Compound  Symmetry  Method  Remark  Result  experiment
Rh2VSn intermetallic  No. 225  r2SCAN  -  maximum magnetic moment on an individual atom 1.87 μ_B; saturation magnetization 0.56 T; magnitude of the spin polarization at the Fermi level 59 %; ferromagnetic stabilization energy relative to the lowest competing magnetic order 72 meV per magnetic atom  -
Ca2Ni3F12  R-3  r²SCAN+U  the magnetic order is undecided  maximum magnetic moment on an individual atom 1.75 μ_B; saturation magnetization 0.21 T; ferromagnetic stabilization energy relative to the lowest competing magnetic order 0.0 meV per magnetic atom  -
Sr2ScOsO6  P21/c  r²SCAN+rVV10  -  maximum magnetic moment on an individual atom 1.31 μ_B; saturation magnetization 0.00 T; ferromagnetic stabilization energy relative to the lowest competing magnetic order -83 meV per magnetic atom  ordered moment 1.6 μB (powder, for Os, neutron diffraction)
Li3MnFe2F12 (lithium manganese iron fluoride)  No. 14  r²SCAN+U  the magnetic order is undecided  maximum magnetic moment on an individual atom 4.03 μ_B; saturation magnetization 0.24 T; ferromagnetic stabilization energy relative to the lowest competing magnetic order -38 meV per magnetic atom  -
LiFe3O6 (lithium iron oxide)  No. 146  r2SCAN  -  maximum magnetic moment on an individual atom 3.69 μ_B; saturation magnetization 0.37 T; ferromagnetic stabilization energy relative to the lowest competing magnetic order -289 meV per magnetic atom  -
Na2FeCrS4  P2/m  r2SCAN  -  maximum magnetic moment on an individual atom 3.85 μ_B; saturation magnetization 0.00 T; ferromagnetic stabilization energy relative to the lowest competing magnetic order -59.5 meV per magnetic atom  -
MnCrMoO6 (manganese chromium molybdenum oxide)  No. 12  r2SCAN  -  maximum magnetic moment on an individual atom 2.46 μ_B; saturation magnetization 0.00 T; ferromagnetic stabilization energy relative to the lowest competing magnetic order -39 meV per magnetic atom  -
Co3Al intermetallic  No. 225  r2SCAN  -  maximum magnetic moment on an individual atom 2.10 μ_B; saturation magnetization 1.26 T; magnitude of the spin polarization at the Fermi level 58 %; ferromagnetic stabilization energy relative to the lowest competing magnetic order 95 meV per magnetic atom  -
NaGdS2  R-3m  PBE  -  maximum magnetic moment on an individual atom 6.89 μ_B; saturation magnetization 0.00 T; ferromagnetic stabilization energy relative to the lowest competing magnetic order -5 meV per magnetic atom  saturation moment per atom 1.8 μB (powder, 0.5 K, SQUID magnetometry)
CrN8Si4W  No. 187  r²SCAN+rVV10  -  maximum magnetic moment on an individual atom 1.05 μ_B; saturation magnetization 0.00 T; ferromagnetic stabilization energy relative to the lowest competing magnetic order -71 meV per magnetic atom  -
Li5Mn2P2Sb  No. 139  r²SCAN+rVV10  -  maximum magnetic moment on an individual atom 3.89 μ_B; saturation magnetization 0.00 T; magnitude of the spin polarization at the Fermi level 0.0 %; ferromagnetic stabilization energy relative to the lowest competing magnetic order -464 meV per magnetic atom  -
Ba2MnRhO6 (barium manganese rhodium oxide)  No. 225  r²SCAN+U  -  maximum magnetic moment on an individual atom 3.24 μ_B; saturation magnetization 0.53 T; magnitude of the spin polarization at the Fermi level 52 %; ferromagnetic stabilization energy relative to the lowest competing magnetic order 16 meV per magnetic atom  -
Cs2BeMn2S4 (cesium beryllium manganese sulfide)  No. 134  r²SCAN+rVV10  -  maximum magnetic moment on an individual atom 4.04 μ_B; saturation magnetization 0.00 T; ferromagnetic stabilization energy relative to the lowest competing magnetic order -143 meV per magnetic atom  -
FeHfCl6 (iron hafnium chloride)  No. 163  r²SCAN+U+rVV10  the magnetic order is undecided  maximum magnetic moment on an individual atom 3.61 μ_B; saturation magnetization 0.00 T; ferromagnetic stabilization energy relative to the lowest competing magnetic order 0.0 meV per magnetic atom  -
BrCl7Ru  No. 2  r²SCAN+rVV10  -  maximum magnetic moment on an individual atom 1.17 μ_B; saturation magnetization 0.00 T; ferromagnetic stabilization energy relative to the lowest competing magnetic order -1 meV per magnetic atom  -
CsMoF4 (cesium molybdenum fluoride)  No. 1  r2SCAN  -  maximum magnetic moment on an individual atom 1.19 μ_B; saturation magnetization 0.00 T  -